| Compound | Space group | System | expt. | Functional | Remark | top zone-centre optical mode [cm^-1] |
|---|---|---|---|---|---|---|
| Tl2Ga2AlAs5 | R3m | on the lattice of Tl2Ga2AlSb5 | - | DFT (r2SCAN) | without LO-TO splitting | 286 |
| CoPt3 | Pm-3m | +3.6% shear strain between [110] and [001] | - | GAM | without LO-TO splitting | 208 |
| Rb₂PdTeSe | Imm2 | - | - | DFT (PBEsol) | without LO-TO splitting | 217 |
| BaLuO₂Cl | P4mm | - | - | DFT (PBEsol) | without LO-TO splitting | 455 |
| C40 chromium disilicide | P6₂22 | ε_[112̄0] = +3%, uniaxial | CrSi2 (P6222): highest zone-centre phonon 456 cm⁻¹ (the highest Raman-active mode, at 295 K, by Raman spectroscopy, on a single crystal) | DFT (r2SCAN) | without LO-TO splitting | 490 |
| ordered Hg₀.₈Zn₀.₂S₀.₈Te₀.₂ | Imm2 | using the Cd₄ZnS₄Te cell parameters | - | DFT (PBEsol) | without LO-TO splitting | 284 |
| VGaF₆ | R3̄ | +1.5% equibiaxial strain in (0001) | - | hybrid DFT (HSE06) | without LO-TO splitting | 670 |
| Sc₃In₂GaN₆ | P3̄m1 | - | - | DFT (r2SCAN) | without LO-TO splitting | 647 |
| Ti2HfGa5 | I4mm | - | - | DFT (PBEsol) | without LO-TO splitting | 262 |
| ordered Ga₀.₈₇₅Al₀.₁₂₅Te | P3m1 | - | - | r²SCAN+D3(BJ) | without LO-TO splitting | 394 |
| CoW | Pm3̄m | - | - | DFT (LDA) | not the ground state; doubtful: the cells may be in different spin or electronic states, so their differences needn't come from the stated change; without LO-TO splitting | 30 |
| delta-Pd₂Al₃ | - | at 4.5 GPa | - | DFT (PBEsol) | without LO-TO splitting | 359 |